In experiments on PbS (Fm-3m), the shear modulus is 33 GPa (cubic, polycrystal, 293 K), the Young's modulus is 70.4 GPa (ultrasonic pulse echo), the Poisson's ratio is 0.28 (galena, isotropic mean value for mineral), the C11 is 124 GPa and the C12 is 29.8 GPa (cubic). At the HSEsol level, galena (PbS) (Fm-3m, #225) shows a polycrystalline shear modulus G of 35.3 GPa, an E (polycrystalline average) of 89.3 GPa, a ν (polycrystalline) of 0.266, an elastic modulus C11 of 155 GPa, an elastic modulus C12 of 17.7 GPa and an elastic modulus C13 of 17.7 GPa.
Measurements on PbCl2 (Pnma) find a volume of 25.91 Å³/atom (diffraction). According to GGA-PBE, cotunnite (PbCl2) (Pnma) has a volume of 28 A^3/atom.
Experimentally, Pd2In3 (P-3m1) has a = 4.535, c = 5.512 Å (D5_13). At the GGA-PBE level, Pd2In3 (P-3m1) shows an a-axis length of 4.607 Å and a lattice parameter c of 5.621 Å.
In the lab, ZnSe (F-43m) shows a band gap of 2.67 eV (zincblende). According to r2SCANh, zincblende ZnSe (F-43m, #216) (structure relaxed at the r²SCAN level) has a calculated minimum direct energy gap of 2.47 eV.
At the rVV10 level, trigonal AgTlSe2 (P-31m, #162) shows a formation energy from the elements of 0.1 eV per atom.
According to optB86b-vdW, A15 SnV3 has a V spin moment of 0.00 Bohr magnetons.
When ZrCl4 (P2/c) is measured, the volume is 27.82 Å³/atom (diffraction). According to B3LYP, monoclinic ZrCl4 (P2/c, #13) (remark: it relaxed far from the starting structure) has a volume of 75 A^3/atom.
In the lab, BP (F-43m) shows a cohesive energy of 984 kJ/mol (heats of formation). At the RPA level, zincblende BP (F-43m, #216) (structure relaxed at the r²SCAN level) shows a crystal cohesive energy of 4.98 eV per atom.